Calculated properties

| Crystal | Symmetry | Case | Functional | Remark | Result | lab value |
|---|---|---|---|---|---|---|
| VZrN2 | P3m1, No. 156 | biaxially strained by +2% in the (0001) plane | MACE-MPA-0 (machine-learned potential) | - | E_strain 9.109 meV per atom; average in-plane stress (σxx + σyy)/2 (tensile > 0) 6.956 GPa | - |
| C2H6Hg | P21/c, No. 14 | - | rVV10 | - | atomic volume 10.6 A^3/atom | - |
| BiGa2SbO8 | Immm, No. 71 | - | PBEsol | - | min. optical phonon freq. at Γ (imag. as negative) 65.04 cm-1 | - |
| BiHf | P213, No. 198 | - | PBEsol | - | compression modulus 105 GPa | - |
| Al2Cu | I4/mmm, No. 139 | - | MS-B86bl | - | atomic volume 14.5 A^3/atom | Al2Cu (I4/mcm): volume = 14.96 Å³/atom (diffraction) |
| PtP | R-3m, No. 166 | biaxially strained by -1.5% in the (0001) plane | PBEsol | - | density of states within about 0.2 eV of the Fermi energy 0.587 states/eV per atom; Fermi-surface average of vF 5.555 10⁵ m/s; E_strain 4.921 meV per atom; average in-plane stress (σxx + σyy)/2 (tensile > 0) -2.984 GPa | - |
| Sn2TiSSe5 | P3m1 | - | mBEEF | doubtful: it includes the strain energy of another functional's geometry | formation enthalpy -0.60 eV/atom | - |
| PtSbS | P213, No. 198 | - | vdW-DF2 | - | density of states within about 0.4 eV of the Fermi energy 0.471 states/eV per atom | - |
| Pt2NiCu9 | Cmmm | - | MS-PBEl | doubtful: it includes the strain energy of another functional's geometry | formation enthalpy -0.08 eV/atom | - |
| PbCd3SeTe3 | Pmm2 | -0.5% biaxial strain in the (001) plane | PBEsol | - | computed Eg (direct) 1.513 eV | - |
| C10H14O4Pt | P-1 | at 2 GPa | DD-RSH-CAM | - | computed Eg (direct) 5.298 eV | - |
| TiMo3 | Immm | - | r2SCAN+SOC | - | density of states within about 0.2 eV of the Fermi energy 0.685 states/eV per atom | - |
| YIrAl6 | P4/mmm | - | r2SCAN-L | - | formation enthalpy -0.53 eV/atom | - |
| Co3Cu2Ni | C2/m | - | SevenNet-0 (machine-learned potential) | - | formation enthalpy 0.08 eV/atom | - |
| MgCaRb2As2 | P-4m2, No. 115 | - | PET-OMat-S+D3(BJ) (machine-learned potential) | without LO-TO splitting | top zone-centre optical mode 251 cm-1 | - |
| Ru3TiHf | P4mm, No. 99 | - | SCAN+rVV10 | doubtful: it includes the strain energy of another functional's geometry | formation enthalpy -0.26 eV/atom | - |
| NbLiO3 | R-3c, No. 167 | in the LiUO3 lattice | HSE06 | - | computed Eg (direct) 3.059 eV | unstrained NbLiO3 (R3c): smallest direct gap = 3.8 eV (single crystal, optical absorption) |
| Fe2Ca3O5F2 | I4/mmm, No. 139 | - | HSE06 | - | net magnetization 0.83 μB per atom | - |
| Al2B4As3PSb2 | Cm, No. 8 | -1.5% uniaxial strain parallel to [010] | r2SCAN | - | atomic volume 17.7 A^3/atom | - |
| Co5Si | P-62m, No. 189 | - | PBEsol | doubtful | density of states within about 0.2 eV of the Fermi energy 1.328 states/eV per atom | - |
| Hf2S2SeTe | P21/m | on the lattice of Pt2S2SeTe | AM05 | - | density of states within about 0.4 eV of the Fermi energy 0.387 states/eV per atom | - |
| β-KrF2 | - | - | HSE06+D3 | - | computed Eg (direct) 5.498 eV; directionally averaged hole effective mass (harmonic mean) 2.308 m₀ | - |
| AuK5O2Se | P4/mmm, No. 123 | - | SCAN | - | conduction-band effective mass 0.90 m₀ | - |
| Al3NiCo2 | P3m1, No. 156 | - | EAM (force field) | - | Voigt–Reuss–Hill shear modulus 36.01 GPa; Hill Young's modulus EH 92.87 GPa; stiffness matrix element C11 130.8 GPa; stiffness matrix element C12 54.09 GPa; stiffness matrix element C13 44.03 GPa; stiffness matrix element C33 118.4 GPa | - |